Simulation summary

Calculations on ScGeBi3Te7 (space group P3m1) with r2SCAN+rVV10 yield a hole mass (harmonic mean over directions) of 0.285 m_e.
With DFT (PBEsol), we obtain for NbMoN2 (space group P-3m1) (-1% uniaxial strain along [0001]) a volume of 10.1 Å³/atom.
With DFT (PBEsol), we obtain for TiZr2SiO8 (space group I-4) a calculated smallest direct gap of 3.417 eV.
With DFT (PBEsol), we obtain for NbLi (space group Pm-3m) a calculated band gap of 0.00 eV.
Calculations on ErMnIn3 (space group P4/mmm) with DFT (PBE) yield a volume of 22.5 Å³/atom.
Calculations on hcp Ni (space group P6_3/mmc) with EAM (force field) yield a bulk modulus of 158 GPa. In the lab, Ni (Fm-3m) shows a bulk modulus of 190 GPa (adiabatic).
With DFT (PBEsol), we obtain for PbSiC2 (space group P3m1) (-1% biaxial strain in the (0001) plane) a calculated smallest direct gap of 0.701 eV.
Calculations on Mg2SiO4 (space group Fd-3m) with WC yield a volume of 9.5 Å³/atom. In the lab, it shows a volume of 9.36 Å³/atom (diffraction).